First-principles data

We ran r²SCAN on MgTi2Ir [Fm-3m] (at the lattice parameters of MgSc2Ir) and found that its calculated bandgap energy is 0.00 eV.
We ran PBEsol on NaIn3P2Te2 [P-4m2] ((001) in-plane biaxial strain of -3%) and found that its mean atomic volume is 29.9 Å^3/atom.
We ran HSE06 on GdOF [R-3m] and found that its calculated bandgap energy is 6.21 eV.
We ran optB88-vdW on SrAg2SiS4 [I222] and found that its electron band mass is 0.25 m₀.
When Mo2Co3Ni [P-6m2] is calculated with r2SCAN-L (remark: doubtful: it includes the strain energy of another functional's geometry), the E_form is 0.23 eV/atom.
We ran r²SCAN on BaLaAu2Zn2 [P-3m1] and found that its room-temperature resistivity is 27.9 uOhm cm.
We ran HSE06 on SrTe [Pm-3m] (at the lattice parameters of BaTe) and found that its calculated direct gap E_g,dir is 1.227 eV. Measurements on unstrained SrTe (Fm-3m) find a smallest direct gap of 3.6 eV (optical spectroscopy).
We ran HSE06 on CsZnInF6 [P312] and found that its calculated direct gap E_g,dir is 6.808 eV and its harmonic mean of the directional hole effective masses is 4.932 m₀.
When LiIn2AsTe2 [I-4m2] is calculated with r²SCAN, the electron band mass is 0.11 m₀.
We ran PET-OMAD-S (machine-learned potential) on ordered CuIn0.5Al0.5S2 [I-42m] (uniaxial strain ∥ [001]: -4.5%) and found that its softest optical mode frequency at q = 0 (negative if unstable) is 67.69 cm-1.
When Pb2Sn2S3Se [Cm] is calculated with LDA (remark: doubtful: it includes the strain energy of another functional's geometry), the E_form is -0.54 eV/atom.
We ran r²SCAN on AlB2N3 [I-4m2] (at 6 GPa) (remark: without LO-TO splitting) and found that its highest Γ-point phonon frequency is 1147 cm-1.
We ran r²SCAN on SrCuGa3 [I4mm] and found that its product of resistivity and electron mean free path along the c direction is 15.75 10⁻¹⁶ Ω m².
When Sc2SbTe [P4/mmm] is calculated with SCAN+rVV10, the calculated bandgap energy is 0.00 eV.
We ran r²SCAN on Sr2SiS4 [P2_1/m] and found that its E_form is -1.84 eV/atom.
We ran r²SCAN on LaCo2PtAl2 [Cccm] (remark: doubtful: the cell and its end members may not have kept one structure) and found that its formation energy referenced to the P6/mmm phases of LaPt3Al2 and LaCo3Al2 is -2.888 meV atom⁻¹.
We ran r2SCAN+SOC on SrLiSb [P-6m2] and found that its mean atomic volume is 28.8 Å^3/atom. When SrLiSb (Pnma) is measured, the volume is 27.29 Å³/atom (diffraction).
When ordered In0.5Al0.5ScSb2 [R3m] is calculated with PBEsol, the electron band mass is 1.36 m₀.
We ran TM on Zn4SnGe3N8 [P1] and found that its electron band mass is 0.15 m₀.
We ran r2SCAN+rVV10 on Hf2Ge [I4/mcm] and found that its mean atomic volume is 19.0 Å^3/atom.
We ran PET-OMat-S+D3(BJ) (machine-learned potential) on ordered Hg0.75Zn0.25S0.5Te0.5 [Pmm2] ((001) plane strained biaxially by +2.4%, remaining dimensions unchanged) and found that its strain energy E_s is 10.02 meV atom⁻¹ and its mean in-plane stress (negative in compression) is 2.224 GPa.
We ran PBEsol on Na3H2At [I4/mmm] and found that its mean atomic volume is 20.7 Å^3/atom.
When Si5C [Imm2] (under 6 GPa) is calculated with HSE06, the mean atomic volume is 15.5 Å^3/atom.
When Cs2PoI6 [I4/m] is calculated with r²SCAN, the unit cell dimension a is 8.458 Å, the lattice parameter c is 12.09 Å, the mass density is 4.747 g/cm3, the mean nearest-neighbor separation is 3.257 Å, the shortest Po–neighbor distance in the first coordination shell is 3.011 Å and the maximum first-shell Po–neighbour separation r_max is 3.012 Å.
When Y2SiC2N6 [C2/m] is calculated with r²SCAN, the mean clamped-ion dielectric constant is 4.613 and the n_∞ (orientational average) is 2.148.
We ran PBEsol on MgCd2S2Se [I-4m2] ((001) in-plane biaxial strain of +0.8%) and found that its mean atomic volume is 25.2 Å^3/atom.
We ran r²SCAN on CaZrO3 [Cmcm] and found that its calculated bandgap energy is 3.51 eV.
When ordered Mg0.75Zn0.25O [P4/nmm] ((001) in-plane biaxial strain of -2.25%) is calculated with vdW-DF-cx, the calculated direct gap E_g,dir is 3.520 eV.
We ran N12-SX on Na2ZnSnS4 [I-42m] and found that its mean atomic volume is 24.7 Å^3/atom.
When LaIr2In2 [I4/mmm] is calculated with MACE-MPA-0 (machine-learned potential), the mean atomic volume is 23.0 Å^3/atom.
When ordered FrBa0.5Sr0.5F3 [Fm-3m] is calculated with LAK, the calculated bandgap energy is 6.02 eV.
When Ca2AgCuP2 [P-6m2] is calculated with vdW-DF2 (remark: doubtful: the gap is so narrow that the bands may be crossed or inverted), the calculated direct gap E_g,dir is 0.082 eV.